Computed values

DFT-PBEsol gives cubic InCd3 (#221) (+0.8% biaxial strain in the (001) plane) (remark: doubtful) an energy difference ΔE with respect to the unstrained lattice of 0.151 meV atom⁻¹.
DFT-r2SCAN predicts that tetragonal Ni2CoTi (#123) (on the lattice of TiNi2Pd) has an electronic DOS in a window of about ±0.2 eV centered on the Fermi energy of 0.542 states/eV per atom, an average band velocity magnitude at EF of 2.085 10⁵ m/s, a spin polarization near the Fermi level of -88.95 %, a Hill-averaged shear modulus GH of 74.77 GPa, a modulus of elasticity (Hill average) of 185.4 GPa and an elastic tensor component C11 of 162.6 GPa.
rSCAN gives tetragonal Au5Ti3 (#123) a reflectance R at λ = 589 nm of 49.03 %, an optical constant n at 589 nm of 3.345, an optical extinction coefficient at a wavelength of 589 nm of 2.715, an optical constant n at 193 nm of 1.391 and an optical extinction coefficient at a wavelength of 193 nm of 2.631.
WC gives triclinic Ga2ZnS2TeSe (#1) a calculated bandgap of 1.41 eV.
DFT-HSE06 predicts that cubic Rb2SeCl6 (#225) has a calculated bandgap of 3.41 eV.
DFT-r2SCAN gives monoclinic scandium dioxide (#12) a formation energy per atom of -3.15 eV per atom.
AFQMC predicts that rhombohedral rubidium iodide (#160) has an energy of cohesion of 2.801 eV per atom. Measurements on RbI (Fm-3m) find a cohesive energy of 125 kcal/mol (six-coordinate structure).
SCAN gives tetragonal GaAlPd5Mg (#107) a calculated bandgap of 0.00 eV.
DFT-PBEsol gives monoclinic Co2La2SiGeP2 (#11) (spins ferromagnetic) a magnetic moment per atom of 0.00 μ_B/atom.
MACE-MPA-0 (machine-learned potential) gives tetragonal Ga2Cu4NbSc (#123) (remark: without LO-TO splitting) a highest phonon wavenumber at q = 0 (without LO–TO splitting) of 207 cm-1.
M06 gives orthorhombic Au2Cs4AsP (#38) (-0.8% uniaxial strain along [100]) a calculated lowest direct band-gap energy E_dir of 2.130 eV.
r2SCAN+D3(BJ) predicts that monoclinic ZrHfI4Cl2 (#5) (+1% biaxial strain in the (001) plane) has a reflectance R at λ = 589 nm of 13.10 %, an optical constant n at 589 nm of 2.133, an optical extinction coefficient at a wavelength of 589 nm of 0.054, an optical constant n at 193 nm of 2.108 and an optical extinction coefficient at a wavelength of 193 nm of 0.894.
DD-r2SCANH gives CdGaSiN3 (Cc) a calculated bandgap of 3.35 eV.
DFT-HSE06 predicts that RuCu (Pm-3m) has an electronic DOS in a window of about ±0.2 eV centered on the Fermi energy of 0.785 states/eV per atom and an average band velocity magnitude at EF of 5.675 10⁵ m/s.
MS0 predicts that cubic HgCs2F6 (#225) has an electronic DOS in a window of about ±0.2 eV centered on the Fermi energy of 1.124 states/eV per atom.
DFT-PBEsol gives tetragonal TiCdRb2O4 (#82) a Hill-averaged shear modulus GH of 13.22 GPa, a modulus of elasticity (Hill average) of 36.10 GPa, an elastic tensor component C11 of 98.10 GPa, an elastic tensor component C12 of 32.55 GPa and an elastic tensor component C13 of 43.60 GPa.
DFT-HSE06 predicts that K3GaF6 (I4/m) has a formation energy per atom of -2.93 eV per atom.
DFT-r2SCAN predicts that orthorhombic Ca2Sr2SiGe (#74) (-1.5% biaxial strain in the (001) plane) has an average electron effective mass of 0.42 m_0.
DFT-PBEsol gives hexagonal BeRbSb (#194) an elastic tensor component C13 of 7.60 GPa, an elastic tensor component C33 of 50.17 GPa, an elastic tensor component C44 of 14.60 GPa, a polycrystalline Poisson's ratio ν (Hill average) of 0.209, a longitudinal wave speed cL in a polycrystal of 3.929 km/s and a polycrystalline transverse sound velocity of 2.384 km/s.
DFT-r2SCAN predicts that YBiO4 (I41/amd) (-0.8% biaxial strain in the (001) plane) (remark: doubtful) has a harmonic average of the effective mass of holes over crystal directions of 0.858 m_0.
DFT-r2SCAN gives layered perovskite VSr2O4 (-0.5% biaxial strain in the (100) plane) an electronic DOS in a window of about ±0.2 eV centered on the Fermi energy of 0.287 states/eV per atom, a spin polarization near the Fermi level of 96.74 %, a maximum spin magnetic moment on a single atom of 0.994 Bohr magnetons, an energy difference ΔE with respect to the unstrained lattice of 0.709 meV atom⁻¹ and an average in-plane stress (tensile positive) of -1.426 GPa.
r2SCAN+D3(BJ)-ATM gives monoclinic C6H8N2O2 (#14) (at 1 GPa) a mean atomic volume of 8.0 Å3/atom. Experimentally, C6H8N2O2 (P21/c) at ambient pressure has a volume of 9.31 Å³/atom (293 K, diffraction).
rev-vdW-DF2 gives orthorhombic CdMgGe2O4 (#25) an optical extinction coefficient at a wavelength of 193 nm of 1.254.
WC gives tetragonal Sn3AuSr (#107) a calculated bandgap of 0.00 eV.
vdW-DF-cx gives C4H6Se (C2/c) (remark: doubtful: it includes the strain energy of another functional's geometry) a formation energy per atom of 0.14 eV per atom.
DFT-HSE06 gives BaZrO3 (I4/mcm) (+2.25% shear strain between [100] and [001]) a calculated lowest direct band-gap energy E_dir of 4.775 eV and a median energy of optical excitations of 9.889 eV. Measurements on unstrained BaZrO3 (cubic perovskite, Pm-3m) find a smallest direct gap of 5.3 eV (Gamma-Gamma).
vdW-DF2 gives trigonal Cr2S3Se (#156) a formation energy per atom of -0.61 eV per atom.
DFT (LDA) gives hexagonal GaNiV4C2 (#187) a calculated bandgap of 0.00 eV.
PBEsol+DMFT gives HfMn3Ga8 (P3m1) (at 1.5 GPa) a largest long-lived d-shell local moment in the paramagnetic state of 3.599 Bohr magnetons and a largest instantaneous d-shell moment m_inst of 3.730 Bohr magnetons.
PET-OMat-S (machine-learned potential) gives tetragonal Ni2CeP2 (#139) a mean atomic volume of 14.6 Å3/atom.
optPBE-vdW gives Zr4CrS4 (I4/m) an electronic DOS in a window of about ±0.2 eV centered on the Fermi energy of 0.438 states/eV per atom.
BLYP+D3 gives HP1-silicon disulfide a mean atomic volume of 23.5 Å3/atom. As measured, SiS2 (I-42d) has a volume of 21.34 Å³/atom (diffraction).